Simulation summary

crystal  symmetry  system  method  remark  result  expt.
full-Heusler FeCo2Ga  -  +1.5% uniaxial deformation along [111]  rSCAN  -  magnetic moment per atom 1.29 μ_B/atom  unstrained FeCo2Ga (Fm-3m): saturation moment per atom = 1.26 μB
Cd3HgZn2Te6  P3m1  at 1.5 gigapascals  DFT-r2SCAN  -  volume per atom 32.0 Å³/atom  -
Zr2TaNbGe2  P-4m2  -  DFT-r2SCAN  -  bulk resistivity at room temperature 17.8 μΩ·cm  -
CsAuF4  Immm  -  DFT-r2SCAN  -  static dielectric constant ε0 5.2  -
CaAg2S2  P-3m1  -  PET-MAD-S 1.6 (machine-learned potential)  -  lowest optical-branch frequency at the BZ center (negative for an imaginary mode) 71.89 cm^-1  -
Zr3AlCN  P-3m1  -  DFT-PBEsol  without LO-TO splitting  maximum zone-center phonon frequency (no LO-TO splitting) 611 cm^-1  -
Cs2OsZnC6N6  Fm-3m  -  DFT-HSE06  -  formation enthalpy -0.23 eV atom⁻¹  -
LaPtSb  F-43m  -  DFT-r2SCAN  -  ρ_calc 9.479 g/cc; mean nearest-neighbour distance 2.960 Å; unit-cell parameter a 6.835 Å; average Pt-site bond length (8 nearest neighbors) 2.960 Å  -
Y2SiSe  R-3m  constrained to the Sc2SiSe lattice  DFT-PBEsol  -  density of states N(E) averaged over approximately EF ± 0.2 eV 0.265 states/eV per atom; Fermi-surface average of vF 4.999 10⁵ m/s; direction-averaged Drude plasma frequency 2.911 eV; in-plane Drude plasma frequency 3.170 eV; free-carrier plasma energy in the c direction 2.306 eV; (ρλ)_avg over directions 29.20 10⁻¹⁶ Ω m²  -
CaAg2Se2  P-3m1  -  DFT-r2SCAN  -  volume per atom 23.2 Å³/atom  -
PtTeO4  I-4  -  MACE-MPA-0 (machine-learned potential)  -  formation enthalpy -0.68 eV atom⁻¹  -
Y3AgZn2  P-3m1  -  r2SCAN+SOC  -  volume per atom 23.1 Å³/atom  -
Zr2MoCu  P4/mmm  -  MS-PBEl  -  formation enthalpy -0.12 eV atom⁻¹  -
ZrAgAl  P-6m2  -  DFT-HSE06  -  formation enthalpy -0.32 eV atom⁻¹  -
In2Mg  I4/mcm  -  r2SCAN+D3(BJ)-ATM  -  volume per atom 24.5 Å³/atom  -
TaW5  Cmmm  -1.2% uniaxial deformation along [001]  DFT-r2SCAN  -  lowest optical-branch frequency at the BZ center (negative for an imaginary mode) 152.8 cm^-1  -